DFT results

With r2SCAN meta-GGA, we obtain for NiPd2O4 (Cmmm, #65) a volume of 11.6 Å³ per atom. With PET-OMat-S (machine-learned potential), we obtain for MnInSn (Pmmm) a volume of 21.9 Å³ per atom. With PBEsol+U, we obtain for LaRh2PtB (P4/mmm, #123) a volume of 15.5 Å³ per atom. Calculations on Ca2PdAu (Fm-3m, #225) with SOGGA yield a volume of 21.7 Å³ per atom. With HSE06 hybrid DFT, we obtain for SrGa3Al4 (P4/mmm, #123) a volume of 20.5 Å³ per atom. With r2SCAN meta-GGA, we obtain for AsTe3 (P4/mmm, #123) a volume of 29.2 Å³ per atom. Calculations on SiTe (Cmc21, #36) with r2SCAN+D4 yield a volume of 28.9 Å³ per atom. With rVV10, we obtain for W2O2I7Br (P1, #1) a volume of 30.9 Å³ per atom. With OFR2, we obtain for Zn3SnSeTe3 (P4/mmm, #123) a volume of 24.0 Å³ per atom. Calculations on MgAs2O6 (P-31m, #162) with DFT (PBEsol) yield a volume of 10.2 Å³ per atom. Calculations on CoPd7 (I4/mmm, #139) with EAM (force field) yield a volume of 14.3 Å³ per atom. With r2SCAN meta-GGA, we obtain for BaSrZnMoO6 (F-43m, #216) a volume of 12.9 Å³ per atom. With DFT (PBEsol), we obtain for Ti6N (P-31m) (+1.5% biaxial strain in the (0001) plane) a volume of 15.2 Å³ per atom. With PET-OMat-S (machine-learned potential), we obtain for A15 Zr3Au a volume of 21.2 Å³ per atom. When it is measured, the volume is 20.64 Å³/atom (diffraction). With r2SCAN meta-GGA, we obtain for Bi2InTe4Cl (C2/m, #12) a volume of 34.1 Å³ per atom. With PET-OMat-S (machine-learned potential), we obtain for Y3Fe2In (P4/mmm) a volume of 22.2 Å³ per atom.